Calculated properties

formula, space group, system, method, remark, result, observed
Ge2NiPd2Ru, "P-4m2, No. 115", -, DFT (PBE), -, density of states N(E) averaged over approximately E_F ± 0.4 eV 0.720 states/eV per atom, -
AlGaHfMoO8, Cm, -, DFT (r2SCAN), -, Ga–neighbour distance averaged over the 5 closest atoms 1.944 Å; Al–neighbour distance averaged over the 5 closest atoms 1.912 Å, -
TiZrN2, R-3m, "neutral Ti vacancy, 28-atom cell, from the pure elements", DFT (PBE), -, E_f 2.9 eV, -
GaSbSe2Te, "R3m, No. 160", "2D slab, thickness 1 layer", PBE+D3(BJ), -, cleaving energy 0.4 J/m², -
disilicon dinitride oxide (Si2N2O), -, "slab model of the (010) surface, with a thickness of about 8 Å", DFT (PBE), -, E_vac − E_VBM 6.5 eV, -
Mo2Si6W, "C222, No. 21", -, SevenNet-0 (machine-learned potential), -, G_VRH 38.68 GPa; Hill Young's modulus E_H 109.0 GPa; Hill-averaged Poisson ratio 0.408; polycrystalline longitudinal sound velocity 5.816 km/s; transverse elastic wave velocity in the polycrystal 2.288 km/s; θ_D from the mean sound velocity 323.5 K, -
hafnium zirconate (HfZrO4), "Pmn21, No. 31", "neutral Zr antisite on the Hf site (Zr_Hf), periodic cell with 24 atoms", DFT (r2SCAN), -, average outward displacement of the defect's nearest neighbors 0.019 Å; largest displacement of a host atom 0.022 Å, -
Si2TiZr, "Pmn21, No. 31", "substitutional Ge impurity at the Si site (Ge_Si) (next to 2 Si, 3 Ti and 4 Zr), 1 out of 16", DFT (PBEsol), -, substitutional energy 0.3 eV, -
Ge2Si2TaTi3, "Pmmm, No. 47", "neutral Ta vacancy (V_Ta), periodic cell with 32 atoms", DFT (r2SCAN), -, density of states N(E) averaged over approximately E_F ± 0.4 eV 0.577 states/eV per atom, -
ZrO2, Pca21, "(100) surface, 5.3 Å film", DFT (PBE), -, E_vac − E_VBM 7.3 eV, -
AuO2Rb, "Cmcm, No. 63", -, SevenNet-l3i5+D3(BJ) (machine-learned potential), doubtful: it relaxed to a cell whose proportions differ from the given one's by over 8%, formation energy -0.8 eV per atom, -
CdSe2Zn, "R3m, No. 160", "(11-20) surface, film thickness 8.1 Å", DFT-LDA, -, calculated min. direct gap 1.507 eV, "bulk CdSe2Zn (alloy, F-43m): band gap 2.1 eV (experimental value quoted from Adachi's 2009 compilation)"
CNNbV, "P3m1, No. 156", -, DFT (PBEsol), -, unit-cell edge length a 2.884 Å; lattice parameter c 5.475 Å; crystal density 7.151 g/cm³; mean nearest-neighbor separation 2.126 Å; minimum nearest-neighbour distance 2.093 Å, -
B4Ga2N3P3, "Cm, No. 8", -, DFT (PBEsol), -, density of states N(E) averaged over approximately E_F ± 0.4 eV 0.059 states/eV per atom, -
GeMn2Si, "P21, No. 4", "(100) surface, film thickness 13.8 Å", DFT-LDA, doubtful: it includes the strain energy of another functional's geometry, γ_surf 2.2 J/m², -
hexagonal close-packed thallium metal, -, "(0001) surface, film thickness 13.9 Å", CHGNet 0.3.0 (machine-learned potential), -, γ_surf 0.2 J/m², Tl (phase not stated): mean surface energy 0.562 J/m² (525 to 559 K)
Mo3CrN4, P-6m2, "(11-20) surface, 7.0 Å film", DFT (r2SCAN), doubtful, workfunction 4.3 eV, -
Pd2TeSe3, P21, -, DFT (PBEsol), -, minimum nearest-neighbour distance 2.534 Å, -
Cd2O4Zr, "Fd-3m, No. 227", "neutral Zr vacancy (V_Zr), periodic cell with 28 atoms", DFT (PBE), -, average outward displacement of the defect's nearest neighbors 0.340 Å; largest displacement of a host atom 0.355 Å, -
F4MgZn, "I41md, No. 109", -, DFT (PBEsol), -, crystal density 4.064 g/cm³; mean nearest-neighbor separation 2.000 Å; unit-cell edge length a 6.610 Å; lattice parameter c 6.197 Å; Zn–neighbour distance averaged over the 6 closest atoms 2.037 Å; Mg–neighbour distance averaged over the 6 closest atoms 1.997 Å, -
MnP-type PdGe, Pnma, "neutral N interstitial, 32-atom cell", DFT (PBEsol), -, largest displacement of a host atom 0.503 Å, -
Ge3Sn, P3m1, "Ga substituting for Ge (next to 1 Ge and 3 Sn), 1 in 27", DFT (PBE), -, substitutional energy 0.1 eV, -
InAlN2, R3m, "(11-20) surface, 9.9 Å film", DFT-LDA, doubtful: it includes the strain energy of another functional's geometry, γ_surf 1.7 J/m², -
GeO4Sn, "Pnc2, No. 30", "neutral Ge vacancy (V_Ge), periodic cell with 24 atoms", DFT (PBEsol), -, net μ_spin per cell 4 Bohr magnetons; largest on-site spin moment 0.473 Bohr magnetons, -